Calculated properties

Ni2FeSbO6 (R3)
functional: HSE06 hybrid DFT
V/N: 10.5 Å^3/atom

CsAgTe (Pnma)
functional: r2SCAN meta-GGA
V/N: 41.7 Å^3/atom

As (P-3m1)
functional: r2SCAN+rVV10
V/N: 25.1 Å^3/atom
measured: As (R-3m): volume = 21.52 Å³/atom (299 K, diffraction)

La3Rh2 (No. 148)
functional: r2SCAN meta-GGA
V/N: 26.5 Å^3/atom

KCuFe2Se4 (No. 13)
functional: r2SCAN meta-GGA
V/N: 26.9 Å^3/atom

SrAuP (P-6m2)
functional: r2SCAN meta-GGA
V/N: 23.2 Å^3/atom

ZnPtTe2Br2 (No. 156)
functional: r2SCAN+rVV10
V/N: 27.2 Å^3/atom

zircon-type gadolinium vanadate
functional: r2SCAN+U
V/N: 13.8 Å^3/atom
measured: volume = 13.86 Å³/atom (293 K, diffraction)

CaAl2P2 (No. 166)
functional: HSE06 hybrid DFT
V/N: 21.3 Å^3/atom

MgHfPt2 (Fm-3m)
functional: r2SCAN meta-GGA
V/N: 17.0 Å^3/atom

Gd2OCl4 (No. 11)
functional: r2SCAN meta-GGA
V/N: 23.1 Å^3/atom

manganese selenide (No. 129)
functional: HSE06 hybrid DFT
V/N: 27.3 Å^3/atom
measured: MnSe (P63mc): volume = 24.70 Å³/atom (diffraction)

LaScGe (No. 62)
functional: r2SCAN meta-GGA
V/N: 25.9 Å^3/atom

Cs3Sb7 (No. 8)
functional: HSEsol
V/N: 46.4 Å^3/atom

manganese tungstate (No. 88)
functional: r2SCAN+U
V/N: 11.6 Å^3/atom
measured: MnWO4 (P2/c): volume = 11.58 Å³/atom (diffraction)

TaCo7P2 (No. 139)
functional: r2SCAN meta-GGA
V/N: 11.4 Å^3/atom